DFT results

- Li₄Cl₃Br (Pm-3m), -1.2% biaxial strain in the (001) plane: PET-OMat-S (machine-learned potential) cell volume per atom 17.8 Å³/atom
- ScZrW₄ (F-43m), -2.25% biaxial strain in the (111) plane: GGA-PBEsol cell volume per atom 17.6 Å³/atom
- CuAt (F-43m): SOGGA cell volume per atom 28.7 Å³/atom
- fluorite-type platinum dialuminide: GGA-PBEsol cell volume per atom 17.1 Å³/atom; vs experiment: volume 17.20 Å³/atom (diffraction)
- TiAg (Pmma), +1.2% biaxial strain in the (010) plane: PET-OMat-S (machine-learned potential) cell volume per atom 17.3 Å³/atom; vs experiment: unstrained TiAg (P4/mmm): volume 17.17 Å³/atom (diffraction)
- TiPdGe (P6₃/mmc): SCAN+rVV10 cell volume per atom 14.9 Å³/atom; vs experiment: TiPdGe (P-62m): volume 15.52 Å³/atom (293 K, diffraction)
- manganese hexafluorotitanate (MnTiF₆) (R-3): GGA-PBEsol cell volume per atom 14.5 Å³/atom
- AgRbK₂OI₂ (I4mm): r²SCAN cell volume per atom 34.5 Å³/atom
- Li3PO4 (I-42m): MACE-MPA-0 (machine-learned potential) cell volume per atom 10.1 Å³/atom; vs experiment: Li3PO4 (Pnma): volume 9.93 Å³/atom (diffraction)
- VCrB₂ (Amm2), at 10 GPa: r²SCAN+rVV10 cell volume per atom 8.3 Å³/atom
- LiIn₂BiS₂ (I-4m2): PET-OMat-S (machine-learned potential) cell volume per atom 28.4 Å³/atom
- tellurium (Te) (P3₁21), at 2 GPa: DFT-LDA cell volume per atom 29.8 Å³/atom; vs experiment: Te (P3121) at ambient pressure: volume 34.00 Å³/atom (diffraction)